Rh [Fm-3m]; PBEsol; lattice constant a: 3.780 Å [experimental value: a = 3.8 Å (cubic close packed, electrolytically deposited)]
vysotskite (PdS) [P42/m]; vdW-DF2; volume: 19.5 Å³/atom [experimental value: volume = 17.07 Å³/atom (diffraction)]
AlI3 [P21/c]; HSE06+D3; formation energy: -0.71 eV/atom [experimental value: formation enthalpy = -75 kcal/mol (298 K)]
BaSi2O5 [Pnma]; r²SCAN+rVV10; lattice constant a: 13.497 Å; lattice constant b: 7.666 Å; lattice constant c: 4.588 Å [experimental value: a = 13.53, b = 7.69, c = 4.63 Å (diffraction, on the paper's own axes)]
cubic Sc2O3 [Ia-3]; HSE06; isotropic shear modulus: 89.3 GPa; isotropic Young's modulus: 230 GPa; isotropic Poisson's ratio: 0.290; elastic constant C11: 292 GPa; elastic constant C12: 129 GPa; elastic constant C13: 129 GPa [experimental value: shear modulus = 90.5 GPa (on a polycrystal), Young's modulus = 221 GPa, Poisson's ratio = 0.288 (polycrystal, 99.8% dense, ultrasonic pulse-echo)]
pyrite-type RuO2; r²SCAN0; bulk modulus: 317 GPa [experimental value: bulk modulus = 399 GPa (cubic Pa-3)]
rock-salt ZrC [Fm-3m]; PET-OMat (a learned potential that was trained on PBE), at its own relaxed structure and not DFT's; volume: 13.1 Å³/atom [experimental value: volume = 12.98 Å³/atom (298 K, diffraction)]
CsCl-type CsBr [Pm-3m]; r²SCAN (remark: of the electrons alone, at long wavelengths); refractive index: 1.69; birefringence: 0.000 [experimental value: refractive index = 1.67 (infrared optical material)]
LaOBr [P4/nmm]; vdW-DF2; calculated band gap: 3.66 eV [experimental value: optical gap = 5.35 eV (powder, diffuse reflectance edge)]
H4B2O4 [P21/c]; PET-MAD (a learned potential that was trained on r²SCAN), at its own relaxed structure and not DFT's; formation energy: -1.43 eV/atom [experimental value: H4B2O4 (phase not stated): formation enthalpy = -335.6 kcal/mol (single crystal, 298 K, reaction calorimetry)]
β-BeI2; r²SCAN+rVV10; lattice constant a: 12.158 Å; lattice constant c: 21.407 Å [experimental value: a = 12.19, c = 21.325 Å (diffraction)]
Zr2SnC MAX phase; PBEsol; lattice constant a: 3.335 Å; lattice constant c: 14.605 Å [experimental value: a = 3.358 Å (powder)]
cubic BaTiO3 [Pm-3m]; HSE06+D3; volume: 12.2 Å³/atom [experimental value: volume = 12.86 Å³/atom (diffraction)]
L12 FeNi3 [Pm-3m]; vdW-DF3-opt2; volume: 10.8 Å³/atom [experimental value: volume = 11.14 Å³/atom (diffraction)]
C15 TaV2 [Fd-3m]; PBEsol; isotropic shear modulus: 36.7 GPa; isotropic Young's modulus: 104 GPa; isotropic Poisson's ratio: 0.418; elastic constant C11: 274 GPa; elastic constant C12: 181 GPa; elastic constant C13: 181 GPa [experimental value: shear modulus = 47.8 GPa (10 K, resonant ultrasound spectroscopy), Poisson's ratio = 0.375 (300 K, resonant ultrasound spectroscopy); TaV2 (alloy, Im-3m): Young's modulus = 143.8 GPa (295 K, resonant ultrasound spectroscopy)]
Fe7C3 [Pnma]; rVV10; formation energy: 0.13 eV/atom
trigonal SbI3; BLYP (remark: it relaxed far from the starting structure); lattice constant a: 8.475 Å; lattice constant c: 35.816 Å [experimental value: a = 7.485, c = 20.93 Å (trigonal (red), AsI3 type, 298 K, X-ray powder diffraction)]
corundum-type Mg4Ta2O9; r²SCAN+rVV10 (remark: the highest of several in any direction); LO phonon at Γ: 814 cm⁻¹
RbPb2Br5 [I4/mcm]; optB86b-vdW; volume: 31.9 Å³/atom [experimental value: volume = 32.05 Å³/atom (diffraction)]
BaZnOS [Cmcm], on the r2SCAN structure; G₀W₀@HSE06; calculated band gap: 4.30 eV [experimental value: optical gap = 3.9 eV (give or take 0.3, at an unstated temperature, by diffuse-reflectance spectroscopy)]
spinel CuRh2S4 [Fd-3m]; OFR2; longitudinal speed of sound: 5.48 km/s; transverse speed of sound: 2.51 km/s; Debye temperature: 330 K
Cs2ZnSn3Se8 [P212121]; revPBE (remark: it relaxed far from the starting structure); volume: 41.7 Å³/atom [experimental value: volume = 32.44 Å³/atom (293 K, diffraction)]
Tl2TeBr6 [P4/mnc], at the r2SCAN+rVV10 geometry; evGW0; calculated least direct gap: 3.61 eV [experimental value: optical gap = 2.06 eV (optical)]
defect chalcopyrite CdGa2S4 [I-4]; HSE06+D3; volume: 21.8 Å³/atom [experimental value: volume = 22.37 Å³/atom (diffraction)]
hexagonal ReB2; r²SCAN+D4; isotropic shear modulus: 296 GPa; isotropic Young's modulus: 697 GPa; isotropic Poisson's ratio: 0.177; elastic constant C11: 684 GPa; elastic constant C12: 163 GPa; elastic constant C13: 127 GPa [experimental value: shear modulus = 273 GPa (hexagonal ReB2 type, 295 K, resonant ultrasound spectroscopy), Young's modulus = 642 GPa (polycrystal, 300 K, resonant ultrasound spectroscopy), Poisson's ratio = 0.21 (hexagonal ReB2 type, 295 K, resonant ultrasound spectroscopy), C11 = 674 GPa (hexagonal ReB2 type, 295 K, resonant ultrasound spectroscopy), C12 = 192 GPa (hexagonal ReB2 type, 295 K, resonant ultrasound spectroscopy), C13 = 185 GPa (295 K, resonant ultrasound spectroscopy)]
corundum (Al2O3); vdW-DF-cx; calculated band gap: 6.13 eV [experimental value: band gap = 8.7 eV (α, single crystal)]
VCl3 [R-3]; PBE0; calculated least direct gap: 3.35 eV [experimental value: VCl3 (R-3): band gap = 2.08 eV (film, 1 layer, 4.3 K, scanning tunnelling spectroscopy)]
EuCdGeSe4 [Ama2]; vdW-DF3-opt2; formation energy: -0.87 eV/atom
NaBrO3 [P213]; RPBE (remark: of the electrons alone, at long wavelengths); refractive index: 1.57; birefringence: 0.000 [experimental value: refractive index = 1.611 (cubic, at 694.3 nm)]
rhombohedral perovskite CsGeCl3; r²SCAN+rVV10; volume: 30.8 Å³/atom
PbVO3Cl [Pnma]; BLYP (remark: it relaxed far from the starting structure); volume: 20.6 Å³/atom
tetragonal MgF2; r²SCANh; isotropic shear modulus: 55.8 GPa; isotropic Young's modulus: 143 GPa; isotropic Poisson's ratio: 0.278; elastic constant C11: 146 GPa; elastic constant C12: 97.8 GPa; elastic constant C13: 66.6 GPa [experimental value: shear modulus = 53.9 GPa, Young's modulus = 114.37 GPa (ceramic, Irtran 1, hot-pressed), Poisson's ratio = 0.26 (rutile, single crystal), C11 = 138 GPa (single crystal), C12 = 90 GPa (298 K, ultrasonic pulse superposition), C13 = 62 GPa (single crystal)]